DFT results

## Eu2CN2Cl2 (C2/m), (010)-oriented surface, 10.3-Å-thick slab
HSE12 results
electron affinity: 1.21 eV

## MgCuAs (P3m1), (11-20)-oriented surface, 4.1-Å-thick slab
HSE06 hybrid DFT results
electron affinity: 3.73 eV

## zirconium diselenide (ZrSe2) (P-6m2), free-standing 2D crystal, number of layers: 2
HSE03 results
electron affinity: 5.54 eV
experimental value: ZrSe2 (P-3m1): electron affinity = 5.02 eV ((001) face, photoemission threshold minus known band gap)

## Bi3GaO6 (P21/c), (001)-oriented surface, 16.2-Å-thick slab
HSE06 hybrid DFT results
remark: doubtful: the cells may differ in a second way, such as a distortion that only some of them made, so their differences needn't come from the stated change
electron affinity: 2.54 eV

## Sn3Ge2Si (I-4m2), (100) surface, 8.6 Å film, hydrogen-capped
HSEsol results
electron affinity: 3.38 eV

## CsTiSeS2 (P-1), (100)-oriented surface, 21.5-Å-thick slab
GAM results
electron affinity: 4.02 eV

## Rb2PoBr6 (Fm-3m), (111)-oriented surface, 6.2-Å-thick slab
TASK results
electron affinity: 3.05 eV

## Cd4ZnS5, (010)-cut slab, parent-cubic {110} orientation, thickness of about 10 Å, with replacement of the outermost sulfur by oxygen
DFT (PBEsol) results
electron affinity: 4.55 eV

## BaCuMnSe3 (Cmcm), (110)-oriented surface, 3.8-Å-thick slab
optB88-vdW results
electron affinity: 4.48 eV

## silver indium selenide (AgInSe2), (11-20)-cut slab, film thickness ~9 Å, plane indexed on the ordered lattice
r2SCAN meta-GGA results
electron affinity: 4.65 eV

## TiGeO4 (I-4m2), (100)-oriented surface, 7.4-Å-thick slab
HSE06 hybrid DFT results
electron affinity: 3.58 eV

## MgBi2O4 (C2/m), (010)-oriented surface, 8.4-Å-thick slab
TASK results
electron affinity: 1.79 eV

## Si2CSn (Fmm2), (100) surface, 16.5 Å film
DFT-LDA results
electron affinity: 4.30 eV

## GeSb2Se4 (R3m), free-standing 2D crystal, 1L
r2SCAN+rVV10 results
remark: doubtful
electron affinity: 5.48 eV

## ScGa2N3 (Cmc21), (110)-oriented surface, 9.7-Å-thick slab
r2SCAN meta-GGA results
electron affinity: 2.38 eV

## Sn2GeSi (I-42d), (110)-oriented surface, H-capped slab of thickness 4.3 Å
DFT (PBEsol) results
electron affinity: 3.24 eV

## CaZnAs (C2/m), (010)-oriented surface, 10.5-Å-thick slab
HSE06 hybrid DFT results
electron affinity: 2.74 eV

## Lu2S2Te (Immm), (010)-oriented surface, 10.4-Å-thick slab
r2SCAN meta-GGA results
electron affinity: 3.42 eV

## MgCdZnSe3 (P63mc), (10-10)-oriented surface, 3.6-Å-thick slab
DFT-LDA results
electron affinity: 3.66 eV

## perovskite GdVO3, (001)-oriented surface, 5.3-Å-thick slab
HSE06 hybrid DFT results
remark: not the ground state; doubtful
electron affinity: 2.22 eV

## Zn3SeTe2 (P63mc), (10-10) surface, 3.6 Å film
HSE06 hybrid DFT results
electron affinity: 3.06 eV

## nickel pyrophosphate (Ni2P2O7) (C2/m), (110)-oriented surface, 9.9-Å-thick slab
vdW-DF-cx results
remark: not the ground state
electron affinity: 5.89 eV

## WMoS2Te2, free-standing 2D crystal
r2SCAN meta-GGA results
remark: doubtful
electron affinity: 3.33 eV

## Mg2ZnN2 (C2/m), (100)-oriented surface, 9.3-Å-thick slab
HISS results
electron affinity: 3.06 eV

## HfZrTiS6, free-standing 2D crystal
DFT-LDA results
electron affinity: 5.81 eV

## Al6P5Sb (C2), (100)-oriented surface, 5.9-Å-thick slab
r2SCAN+D3(BJ) results
electron affinity: 5.01 eV

## SnSSe (C2/c), free-standing 2D crystal, number of layers: 3
rVV10 results
electron affinity: 5.54 eV

## gallium fluoride (GaF3) (R-3c), (10-10)-oriented surface, 4.3-Å-thick slab
DFT (PBEsol) results
remark: doubtful: the cells may differ in a second way, such as a distortion that only some of them made, so their differences needn't come from the stated change
electron affinity: 5.25 eV

## RhTeBr (P3m1), free-standing 2D crystal, 1L
LDA+SOC results
remark: doubtful
electron affinity: 4.09 eV

## NaLiZnSe2 (C2/m), (010)-oriented surface, 8.1-Å-thick slab
r2SCAN meta-GGA results
electron affinity: 2.70 eV

## magnesium acetylide (MgC2) (P42/mnm), (100)-oriented surface, 11.8-Å-thick slab
HISS results
electron affinity: 3.68 eV

## GeSc2Te4 (I-4m2), (100)-oriented surface, 8.7-Å-thick slab
r2SCAN meta-GGA results
electron affinity: 4.14 eV